{"formula": "Hf2Se3S3", "sg": "Pm", "xc": "r2SCAN+rVV10", "shear modulus [GPa]": 23, "Young's modulus [GPa]": 58}
{"formula": "Rb3Se2S", "sg": "P-62m", "case": "temperature: 300", "xc": "Boltzmann equation in PET-MAD, on a structure that the potential relaxed and DFT didn't", "share of the lattice thermal conductivity that is tunnelling between modes at 300 K by the Boltzmann equation in a learned potential [%]": 14.00, "share of the heat-carrying phonons' scattering that is by four-phonon collisions at 300 K by the Boltzmann equation in a learned potential [%]": 10.0, "free path beyond which half of the heat is carried at 300 K by the Boltzmann equation in a learned potential [nm]": 11.3, "lattice thermal conductivity along a at 300 K by the Boltzmann equation in a learned potential [W/(m K)]": 0.86, "lattice thermal conductivity along b at 300 K by the Boltzmann equation in a learned potential [W/(m K)]": 0.86, "lattice thermal conductivity along c at 300 K by the Boltzmann equation in a learned potential [W/(m K)]": 0.81}
{"formula": "La5S7", "sg": "C2/m", "xc": "r²SCAN", "volume [Å³/atom]": 27.1}
{"formula": "NaZn4Sb3(10-12) surface", "sg": "P63/mmc", "xc": "r2SCAN+rVV10", "surface energy [J/m2]": 0.49}
{"formula": "tetragonal PbTiO3", "xc": "PBEsol", "volume [Å³/atom]": 12.7, "observed": "volume = 12.62 Å³/atom (298 K, diffraction)"}
{"formula": "GaCrO3", "sg": "C2/m", "xc": "HSEsol", "formation energy [eV/atom]": -2.25}
{"formula": "Na4WO5", "sg": "P-1", "xc": "r²SCAN", "shear modulus [GPa]": 48, "Young's modulus [GPa]": 117}
{"formula": "NaCd3(103) surface", "sg": "Fm-3m", "xc": "r2SCAN+rVV10", "surface energy [J/m2]": 0.66}
{"formula": "Ba3Ti3O8(010) surface", "sg": "C2/m", "xc": "r²SCAN", "surface energy [J/m2]": 0.98}
{"formula": "Bi6FeNb3O18", "sg": "P1", "xc": "r²SCAN", "net magnetic moment [μB/atom]": 0.00}
{"formula": "WRu3", "sg": "P-6m2", "xc": "Eliashberg theory (on r2SCAN's linear response, with PBEsol's spin-orbit correction)", "coherence length without defects [nm]": 42, "product of λ and the phonons' mean square energy in r2SCAN, with any correction for spin-orbit coupling [meV²]": 332, "logarithmic mean energy of the phonons that couple in r2SCAN, with any correction for spin-orbit coupling [meV]": 18.1}
{"formula": "SrP6N12H4", "sg": "Fmm2", "xc": "BSE on r2SCAN", "linear dichroism of the N K edge [Mb]": 2.56, "depth of the N K edge's first peak under the conduction band by the Bethe-Salpeter equation [eV]": 0.1}
{"formula": "MnFeB3(170) surface", "sg": "Cmcm", "xc": "r²SCAN", "work function [eV]": 4.81}
{"formula": "β-ZnP2", "xc": "HSE06", "theoretical band gap [eV]": 1.44, "observed": "band gap = 1.6 eV (beta, monoclinic, exciton optical spectroscopy)"}
{"formula": "CdI2-type ZrSe2", "xc": "r2SCAN+rVV10", "volume [Å³/atom]": 25.6}
{"formula": "Ag2HgSnTeSe3", "sg": "Cm", "xc": "r²SCAN", "formation energy [eV/atom]": -0.26}